First-principles data

At the MACE-MPA-0 (machine-learned potential) level, FeB-type HfSi ((100) biaxial strain, ε = +0.5%) shows an atomic volume of 17.1 Å³ per atom. When unstrained HfSi (Pnma) is measured, the volume is 16.97 Å³/atom (diffraction).
According to HSE06+D3(BJ), rhombohedral ZrOHI [R3̄m, #166] has an atomic volume of 15.0 Å³ per atom.
According to PET-OMat-S (machine-learned potential), trigonal ThNa₂As₂ [P3̄m1, #164] has an atomic volume of 26.8 Å³ per atom.
At the r2SCAN+D4 level, tetragonal Cu₄SO₃ [I4̄2m, #121] shows an atomic volume of 12.2 Å³ per atom.
At the r²SCAN level, half-Heusler ZnLiAs (pressurized to 1.5 GPa) shows an atomic volume of 16.8 Å³ per atom.
According to HISS+SOC, triclinic Hg₄Pb₂Se₃S₃ [P1, #1] (remark: doubtful: it relaxed to a cell whose proportions differ from the given one's by over 8%) has an atomic volume of 29.6 Å³ per atom.
According to r2SCAN+rVV10, orthorhombic Co₄Ca₂B₄ON [Cmmm, #65] (uniaxially strained by -1.2% along [100]) has an atomic volume of 10.1 Å³ per atom.
At the HSE06+D3(BJ) level, monoclinic TiTe₃ [P2₁/m, #11] (pressurized to 8 GPa) shows an atomic volume of 22.1 Å³ per atom.
At the PBEsol level, hexagonal Sn₂Co₂Ni [P6̄m2, #187] (remark: not the ground state) shows an atomic volume of 15.0 Å³ per atom.
According to PET-OMat-S+D3(BJ) (machine-learned potential), TiSnS4 [P3m1] (-1% biaxial strain in the (0001) plane) has an atomic volume of 20.5 Å³ per atom.
According to PET-MAD-S 1.6 (machine-learned potential), trigonal Zn₂CaP₂ [P3̄m1, #164] has an atomic volume of 19.0 Å³ per atom. When it is measured, the volume is 19.31 Å³/atom (diffraction).
At the optPBE-vdW level, tetragonal ordered Cd₀.₂Hg₀.₈Se [I4̄m2, #119] shows an atomic volume of 31.1 Å³ per atom.
According to r²SCAN, trigonal Ag₃CoC₆As₆ [P3̄1m, #162] has an atomic volume of 23.9 Å³ per atom.
According to SCAN0, cubic BP (uniaxially strained by -1.6% along [001]) has an atomic volume of 11.3 Å³ per atom. In experiments on unstrained BP (F-43m), the volume is 11.77 Å³/atom (diffraction).
At the PBEsol level, Cd4PbS5 [I4/mmm] shows an atomic volume of 20.9 Å³ per atom.
At the r²SCAN level, HgIn4As4S [R3m] shows an atomic volume of 28.1 Å³ per atom.